Crystal	Symmetry	Case	lab value	Method	Remark	Result
Nb-Rh-Cu compound NbRh2Cu	P4/mmm	(001) facet, outermost layer NbCu, subsurface 2 Rh and, on the other side, outermost layer 2 Rh, subsurface NbCu	-	r²SCAN	-	γ_avg 2.68 J m⁻²; directionally averaged mean tensile surface stress f 3.9 N/m
zinc selenide (ZnSe)	-	N_Se-Al_Zn	-	HSE	-	defect magnetic moment μ in the q = 0 state 0 μB
manganese iridium chloride (MnIrCl6)	C2	-	-	r2SCAN+U+rVV10	-	net magnetic moment μ 0.50 μB per atom
antifluorite lithium oxide (110)	-	outermost layer a half layer of Li2O, subsurface Li2O, from the bulk band edges	-	r²SCAN	-	electron affinity (EA) -0.75 eV
YCrxP1−xO4 (x = 0.25)	I4_1/amd	chemically disordered alloy	-	r2SCAN+U	-	average sphere-integrated spin moment magnitude per Cr atom 0.77 μB
MgCr2O4	Cmcm	(130) surface, ending in O over Mg, from the bulk band edges	-	r2SCAN+U	-	electron affinity (EA) 1.75 eV
HfTe3	P21/m	neutral Te vacancy, site 2e at 0.07 0.25 0.83, Te-rich	-	r2SCAN+rVV10	-	formation energy before relaxation 1.24 eV
strontium zirconium arsenide (SrZrAs2)	R-3m	(10-11) facet, outermost layer Sr, subsurface As and, on the other side, outermost layer As, subsurface Zr	-	r2SCAN+rVV10	-	γ_avg 1.23 J m⁻²; directionally averaged mean tensile surface stress f 0.0 N/m
Na-Au compound NaAu2	Fd-3m	-	volume 20.16 Å³/atom (diffraction)	r²SCAN	-	mean atomic volume 20.1 Å3/atom
Ca1 O5 Te2 (100)	P2_1/c	outermost layer O, subsurface Te, from the bulk band edges	-	r²SCAN	-	electron affinity (EA) 3.15 eV
beta-TiIr (110)	Pm-3m	outermost layer TiIr, subsurface TiIr	-	r²SCAN	-	E_vac − EF 4.21 eV
Al7 B1 N8	Cm	B_Al defect, 2a (0.52, 0, 0.0)	-	r2SCAN with HSE06 band edges	further charges may be stable	PL FWHM (300 K, electron capture, initial charge +1) 0.74 eV
gadolinium cobalt germanide (Gd3Co2Ge4)	C2/m	(100) facet, outermost layer Gd, subsurface Ge and, on the other side, outermost layer Ge, subsurface Gd	-	r²SCAN	-	γ_avg 1.27 J m⁻²; directionally averaged mean tensile surface stress f 1.2 N/m
lanthanum copper magnesium selenide (LaCuMgSe3)	P2_1/m	(001) facet, outermost layer Se, subsurface MgSe	-	r²SCAN	-	shift of the outer Se atoms toward the vacuum, relative to the slab midplane 0.07 Å
2H-YCuO2	P63/mmc	-	-	r²SCAN	-	dNN(Cu–O) 1.81 Å; dNN(Y–O) 2.28 Å
monoclinic HfO2	P21/c	F on O's site next to a vacancy of Hf	-	PBE0	the host may rearrange around F_O–v_Hf(0); the host may rearrange around F_O–v_Hf(-1)	acceptor ionization energy (0/−1) 2.16 eV
Ba4In2Te2Se5	P4/mbm	In vacancy	-	r2SCAN+rVV10 with HSE06 band edges	-	0–0 transition energy for electron capture starting from charge state -2 1.12 eV; relaxation energy for electron capture in charge state -2 0.61 eV; ⟨ħω⟩ (e⁻ capture, initial q = -2) 16 meV; lower bound on the Huang–Rhys factor S for electron capture in charge state -2 38.5; configuration-coordinate crossing-point barrier for electron capture by the -2 charge state 0.11 eV; photoluminescence peak energy for radiative recombination of a conduction-band electron with the defect in charge state -2 0.51 eV
NiAs-type palladium monotelluride (10-10)	-	outermost layer Te, subsurface 2 Pd	-	r²SCAN	-	E_surf 0.47 J m⁻²
Ca1 Nb2 O11 P2	C2/c	-	-	r²SCAN	-	dNN(P–O) 1.51 Å; dNN(Nb–O) 1.87 Å; dNN(Ca–O) 2.34 Å
Ba-Sn compound Ba2Sn	Pnma	In_Sn defect	-	DD-RSH-CAM	-	acceptor ionization energy (0/−1) 0.19 eV; transition level ε(0/−1) measured down from the CBM 0.05 eV
zirconia (ZrO2)	P2_1/c	Ga_i migration, monoclinic, charge state +1	-	r²SCAN	-	migration barrier height along [1 0 1] 2.65 eV; migration barrier ΔEm in all three dimensions (upper limit) 2.73 eV
La4NiSi3	Pmm2	(011) surface, ending in half a plane of La over 2 La and NiSi	-	r²SCAN	-	E_vac − EF 2.70 eV
theta-alumina	-	H_i-Si_Al	-	HSE	-	transition level ε(+2/0) measured from the VBM 3.60 eV; transition level ε(+2/0) measured down from the CBM 2.97 eV
gallium aluminum arsenide (Ga7AlAs8)	F-43m	H_i defect	-	DD-RSH-CAM	-	transition level ε(+1/−1) measured from the VBM 0.91 eV; transition level ε(+1/−1) measured down from the CBM 0.73 eV